PBE0 run on ScGe2SbSe5 [P3m1] finished: calculated E_g = 1.56 eV
rVV10 run on C3Si [P3m1] finished: calculated E_g = 1.55 eV
GW (G0W0 from PBEsol) run on Hf2SnGeO8 [P2/m] finished: calculated E_g = 3.71 eV
HSE06 hybrid DFT run on TaFeO4 [P2_1/c] (remark: not the ground state) finished: calculated E_g = 2.51 eV
rVV10 run on Bi3Al2In [P3m1] finished: calculated E_g = 0.00 eV
HSE06@PBE run on ordered Ga1.5Al0.5O3 [Cm], +3% (001) biaxial strain finished: calculated E_g = 4.03 eV [experimental value: Ga1.5Al0.5O3 (alloy, monoclinic beta, C2/m): band gap 5.15 eV (film, XPS energy loss onset)]
WC run on Hg2AsCl [P3m1] finished: calculated E_g = 0.00 eV
HSE06@PBE run on TlInS2 [I4/mcm], on the lattice of TlInSe2 finished: calculated E_g = 1.67 eV [experimental value: unstrained TlInS2 (C2/c): band gap 2.2 eV (indirect)]
DFT (PBE) run on wurtzite ZnS [P63mc], +1.2% biaxial strain in the (0001) plane finished: calculated E_g = 2.03 eV [experimental value: unstrained ZnS (2H, P63mc): band gap 3.91 eV (2 K, gap at Gamma)]
GLLB-SC run on SnPbCa2O6 [I4/m], at 6 GPa finished: calculated E_g = 2.65 eV
GFN1-xTB (tight binding) run on ordered W0.5Mo0.5S2 [Cm], -1.2% (100) biaxial strain finished: calculated E_g = 1.61 eV [experimental value: unstrained W0.5Mo0.5S2 (alloy, P63/mmc): band gap 1.4 eV (photoluminescence at ambient conditions)]
GW (G0W0 from PBE) run on In2PAs [P-4m2] finished: calculated E_g = 0.58 eV